DFT results

| crystal | space group | method | shear modulus [GPa] | Young's modulus [GPa] | Poisson ratio | density [g/cm³] | hydrostatic bulk modulus [GPa] | universal anisotropy index | measured |
|---|---|---|---|---|---|---|---|---|---|
| V$_{4}$RuGa | P4/mmm, No. 123 | r2SCAN | 111 | 278 | 0.25 | 7.60 | 184 | 0.21 | - |
| MgRh$_{2}$Ga$_{2}$ | P4/mbm, No. 127 | r2SCAN | 39.5 | 109 | 0.38 | 8.27 | 158 | 14 | - |
| LaCu2Si2 | I4/mmm | r2SCAN | 72.6 | 179 | 0.24 | 6.28 | 113 | 0.30 | - |
| Ni4TbB | P6/mmm | r2SCAN | 84.2 | 218 | 0.29 | 9.22 | 175 | 0.05 | - |
| monoclinic FePO$_{4}$ | - | r²SCAN+U | 30.9 | 78.9 | 0.28 | 3.01 | 46.9 | 2.1 | density = 3.049 g/cm³ (γ, crystal structure); FePO4 (P3121): bulk modulus = 24.2 GPa (high-pressure neutron powder diffraction) |
| HfTiCSe | P-6m2 | r2SCAN | 120 | 290 | 0.21 | 8.97 | 167 | 0.05 | - |
| K$_{2}$Na$_{4}$Be$_{2}$O$_{5}$ | P4$_{2}$/mnm, No. 136 | r2SCAN | 19.7 | 53.2 | 0.35 | 2.55 | 60.2 | 3.7 | - |
| LuPtIn | P$\bar{6}$2m, No. 189 | r2SCAN | 40.0 | 108 | 0.35 | 12.9 | 116 | 0.60 | - |
| ScCoGe | Pnma, No. 62 | r2SCAN | 77.1 | 190 | 0.23 | 6.34 | 116 | 0.20 | - |
| Y$_{6}$RhIn$_{2}$ | P$\bar{6}$2m, No. 189 | r2SCAN | 25.4 | 66.5 | 0.31 | 5.70 | 58.0 | 0.17 | - |
| ordered Hf$_{0.5}$Zr$_{0.5}$TaSn | I4mm, No. 107 | r2SCAN | 43.2 | 118 | 0.36 | 11.5 | 139 | 7.8 | - |
| GeSb$_{2}$Te$_{4}$ | R3m, No. 160 | r²SCAN+rVV10 | 21.8 | 53.5 | 0.23 | 6.30 | 29.8 | 1.8 | GeSb2Te4 (stable, layered, R-3m): density = 6.467 g/cm³ (calculated from lattice parameters) |
| Pd$_{5}$Cu$_{2}$Sb | I4/mmm, No. 139 | r2SCAN | 47.8 | 131 | 0.37 | 11 | 168 | 1.1 | - |
| Ca$_{5}$VN$_{5}$ | Pbcm, No. 57 | r2SCAN | 55.5 | 141 | 0.27 | 3.18 | 101 | 0.18 | - |
| Ca2InSbO6 | P21/c | r2SCAN | 79.6 | 204 | 0.28 | 5.49 | 157 | 0.07 | - |
| Ba$_{3}$In$_{3}$Al | C2/m, No. 12 | r2SCAN | 14.4 | 36.7 | 0.27 | 5.05 | 26.6 | 1.5 | - |